Simulation summary

Q: What does HSE06 hybrid DFT give for an ordered Sn₀.₂₅Si₀.₇₅(11-20) slab in P3m1 (d_slab = 4.1 Å, hydrogen termination)?
A: The calculated band gap is 3.41 eV.

Task: estimate the WC result for Ti_Ta (site 2 of 2) in YLuTa₂O₈ in P2 (1/4 substitution).
Answer: total spin moment ms of the cell 0.951 μ_B and maximum local spin moment 0.121 μ_B

Q: What does DFT (PBE) give for ordered Ga₀.₅Al₀.₅P₀.₅Sb₀.₅ in R3m?
A: The D(E) averaged from about 0.4 eV below to about 0.4 eV above EF is 0.048 states/eV per atom.

Q: What does DFT (PBEsol) give for a neutral Ni vacancy in Zr3Ni3Sb4 in I-43d (40-atom cell)?
A: The calculated highest occupied to lowest unoccupied eigenvalue gap is 0.186 eV.

Task: estimate the r2SCAN meta-GGA result for a 4H-ZnS(10-10) slab (16.7-Å-thick slab).
Answer: valence band maximum below the vacuum level 6.07 eV
Experiment gives ZnS (phase not stated) an ionisation energy of 7.6 eV.

Task: estimate the PET-OMAD-S (machine-learned potential) result for Ti4PdPt3Sn2Si2 in Cmm2.
Answer: average volume per atom 17.9 Å3/atom

Q: What does PBE+D4 give for the (100) surface of In3P2As in I-4m2 (8.4 Å film) (remark: doubtful: it includes the strain energy of another functional's geometry)?
A: The specific surface energy is 0.74 J m-2.

Task: estimate the DFT-LDA result for an α-cristobalite SiO₂(0 0 1) slab in P4₁2₁2 (8.6-Å-thick slab).
Answer: average distance from each atom to its closest neighbor 1.586 Å, vertical distance between the film's topmost and bottommost nuclei 7.390 Å and shortest nearest-neighbor distance 1.520 Å

Task: estimate the r2SCAN meta-GGA result for V₅S₄ in I4/m.
Answer: D(E) averaged from about 0.2 eV below to about 0.2 eV above EF 0.557 states/eV per atom

Task: estimate the r2SCAN+rVV10 result for a Fe₂CoNi(0 1 0) slab in Cm (7.5-Å-thick slab) (remark: doubtful: it includes the strain energy of another functional's geometry).
Answer: specific surface energy 2.79 J m-2

Q: What does revPBE give for an ordered PtGe₀.₅Si₀.₅(0 1 0) slab in P2₁/m (7.3-Å-thick slab) (remark: doubtful: it includes the strain energy of another functional's geometry)?
A: The specific surface energy is 1.12 J m-2.

Q: What does MACE-MPA-0 (machine-learned potential) give for Na₂AgAl₃O₆ in C2/m?
A: The bulk modulus B is 140 GPa.

Q: What does HSE06 hybrid DFT give for Bi substituting for Sn (site 2 of 2) in MgZnSn2O6 in R3 (1 in 8)?
A: The calculated highest occupied to lowest unoccupied eigenvalue gap is 0.850 eV, the total spin moment ms of the cell is 1 μ_B and the maximum local spin moment is 0.175 μ_B.

Task: estimate the PW91 result for a C54 TiSi₂(0 0 1) slab (10.6-Å-thick slab).
Answer: WF 3.72 eV
Experiment gives TiSi2 (Fddd) a work function of 4.53 eV (photoemission in ultrahigh vacuum).

Task: estimate the DFT (PBEsol) result for Cd_Ga in 2H-GaP (-0.75% biaxial strain in the (0001) plane, 1/18 doping).
Answer: cell length a 3.804 Å, lattice constant c 6.390 Å, average nearest-neighbor distance at the 4-coordinate dopant site 2.472 Å and volume change per atom 0.830 %

Q: What does MACE-MPA-0 (machine-learned potential) give for the (11-20) surface of CuInPI in R3m (14.5 Å film)?
A: The specific surface energy is 0.29 J m-2.

Task: estimate the r2SCAN+rVV10 result for a sheet of Sb2SeTe2 in R3m (3 layers) (remark: doubtful).
Answer: valence band maximum below the vacuum level 4.19 eV

Q: What does DFT (PBEsol) give for monoclinic Sc₂O₃?
A: The average distance from Sc to its 6 nearest neighbors is 2.139 Å.

Task: estimate the DFT-LDA result for a wurtzite ZnO(10-10) slab in P6₃mc (8.4-Å-thick slab) (remark: doubtful: it includes the strain energy of another functional's geometry).
Answer: specific surface energy 1.09 J m-2

Q: What does DFT (PBEsol) give for TlSe-type TlInSe₂?
A: The formation energy from the elements is -0.49 eV per atom.

Q: What does HSE06 hybrid DFT give for a neutral As vacancy in Sr2TlAsI2 in P-6m2 (under +0.75% of biaxial strain in the (0001) plane (on the ordered crystal's own axes), 24-atom cell)?
A: The calculated highest occupied to lowest unoccupied eigenvalue gap is 0.200 eV and the maximum local spin moment is 0.015 μ_B.

Q: What does rSCAN give for a 2D sheet of MoSTe in R3m (2 ML) (remark: doubtful)?
A: The WF is 6.04 eV.

Task: estimate the HSE06 hybrid DFT result for ordered Sn₀.₅Ge₀.₅N in Ima2.
Answer: calculated band gap 1.32 eV

Task: estimate the DFT (PBEsol) result for a sheet of HfVSe4 in P2/m (2 layers).
Answer: WF 5.41 eV

Task: estimate the LAK result for Hf₂CN in P4/mmm.
Answer: D(E) averaged from about 0.4 eV below to about 0.4 eV above EF 0.207 states/eV per atom

Q: What does DFT-LDA give for a Cu₂O(1 1 1) slab in Pn-3m (4.9-Å-thick slab) (remark: doubtful: it includes the strain energy of another functional's geometry)?
A: The specific surface energy is 1.09 J m-2.

Q: What does DFT (PBE) give for ZnSnO₃ in C2/m?
A: The shortest nearest-neighbor distance is 1.908 Å.

Task: estimate the PBEsol+D3(BJ) result for neutral Cuᵢ in rock-salt NaCl (Na-rich environment, 32 atoms per supercell).
Answer: E_form 4.82 eV

Task: estimate the DFT (PBEsol) result for a half-Heusler MgPtSb(1 1 0) slab (4.5-Å-thick slab) (remark: doubtful: it includes the strain energy of another functional's geometry).
Answer: specific surface energy 1.08 J m-2

Q: What does DFT (PBE) give for Mo2NiB2 in Immm (remark: doubtful: it includes the strain energy of another functional's geometry)?
A: The formation energy from the elements is -0.47 eV per atom.

Task: estimate the DFT (PBEsol) result for a (001)-oriented film of NiFe (film thickness ~8 Å, {311}-oriented with respect to the parent cubic axes, Ru in place of the outermost Fe).
Answer: average distance from each atom to its closest neighbor 2.402 Å, thickness excluding van der Waals radii 7.421 Å and substituent–host nearest-neighbor distance in the film 2.406 Å

Q: What does optB86b-vdW give for the (100) surface of orthorhombic Bi2Se3 in Pnma (5.8 Å film)?
A: The valence band maximum below the vacuum level is 5.67 eV.